Simulation summary

Calculations on InScAl2N4 (P3m1) with HSE06 yield a calculated direct gap Eg,dir of 2.649 eV.
Calculations on Pt2ZrTaTe8 (P2/m, monoclinic) with PET-MAD-S 1.6 (machine-learned potential) (remark: doubtful: it relaxed to a cell whose proportions differ from the given one's by over 8%) yield a ΔHf of -0.49 eV per atom.
Calculations on Cd6SSe5 (P3m1, trigonal) (sheared by +1.12% between the [0001] and [11-20] axes) with HSE06@PBE yield a calculated direct gap Eg,dir of 1.329 eV.
Calculations on NiPd2Co2Fe5 (Amm2, orthorhombic) with EAM (force field) (remark: doubtful: it relaxed to a cell whose proportions differ from the given one's by over 8%) yield an incompressibility of 171 GPa.
Calculations on RbSbV2O7 (P2/c, monoclinic) with PBE+U yield a cell length a of 8.611 Å, a unit-cell parameter b of 5.147 Å, a cell length c of 7.251 Å and a conventional unit cell angle β of 101.1 degrees.
With PBEsol, we obtain for calcite-type InBO3 (R-3c) (-1.5% biaxial strain in the (0001) plane) a volume of 10.4 Å³/atom. In the lab, unstrained InBO3 (R-3c) shows a volume of 10.36 Å³/atom (296 K, diffraction).
With rev-vdW-DF2, we obtain for ScBiSb2Te6 (R3m, rhombohedral) an electron effective mass of 0.53 m₀.
Calculations on WTi2HfS8 (P-6m2) with PBE+D3(BJ) yield a D_calc of 5.245 g cm⁻³, a ⟨dNN⟩ of 2.454 Å, a cell length a of 3.315 Å, a cell length c of 23.77 Å and an average distance from the Hf site to its 6 nearest neighbors of 2.509 Å.